Calculated properties

Task: estimate the PET-OMAD-S (machine-learned potential) result for rock-salt TiN in Fm-3m (+1.5% uniaxial strain along [001]).
Answer: atomic volume 9.4 Å³/atom
Experimentally, unstrained TiN (Fm-3m) has a volume of 9.49 Å³/atom (diffraction).